Sc4Ir7Si6 (Im-3m), compare: elements; DFT-PBEsol; V_PBEsol 14.96 Å3/atom; E_form at the PBEsol level -1.097 eV/atom
Pb2HfTiO6 (R3m), compare: mixture; DFT-PBEsol; V_PBEsol 13.08 Å3/atom; E_form at the PBEsol level -2.462 eV/atom
Mg3B4O9 (C2/c), compare: mixture; DFT-PBEsol; V_PBEsol 9.78 Å3/atom; E_form at the PBEsol level -2.599 eV/atom
La2PtGe6 (Amm2), compare: mixture; DFT-PBEsol; V_PBEsol 21.49 Å3/atom; E_form at the PBEsol level -0.622 eV/atom
ordered YSb0.5As0.5 (R-3m), compare: mixture; DFT-PBEsol; V_PBEsol 26.07 Å3/atom; E_form at the PBEsol level -1.386 eV/atom
SrSe7O15 (Pm), compare: mixture; DFT-PBEsol; V_PBEsol 16.05 Å3/atom; E_form at the PBEsol level -0.976 eV/atom
Rb2NiMnBr6 (Fm-3m), compare: mixture; DFT-PBEsol; V_PBEsol 26.82 Å3/atom; E_form at the PBEsol level -1.009 eV/atom; maximum local magnetic moment (PBEsol) 4.02 Bohr magnetons
Y2InAs (Cmcm), compare: mixture; DFT-PBEsol; V_PBEsol 25.51 Å3/atom; E_form at the PBEsol level -1.033 eV/atom
trirutile-type MgTa2O6, compare: structure; DFT-PBEsol; V_PBEsol 11.39 Å3/atom; E_form at the PBEsol level -2.924 eV/atom; vs lab value: volume = 11.38 Å³/atom (diffraction)
Cu3Au-type ScPt3, compare: mixture; DFT-PBEsol; V_PBEsol 15.43 Å3/atom; E_form at the PBEsol level -1.066 eV/atom; vs lab value: volume = 15.50 Å³/atom (diffraction), formation enthalpy = -380 kJ/mol, or -0.98 eV/atom
Ra2AcAgCu2O7 (Pmmm), compare: unasked; DFT-PBEsol; V_PBEsol 14.80 Å3/atom; E_form at the PBEsol level -1.708 eV/atom; maximum local magnetic moment (PBEsol) 0.00 Bohr magnetons
Ca3WO6 (P21/c), compare: structure; DFT-PBEsol; V_PBEsol 12.68 Å3/atom; E_form at the PBEsol level -2.893 eV/atom; vs lab value: volume = 12.91 Å³/atom (diffraction), formation enthalpy = -2930 kJ/mol (298 K, thermochemical tables)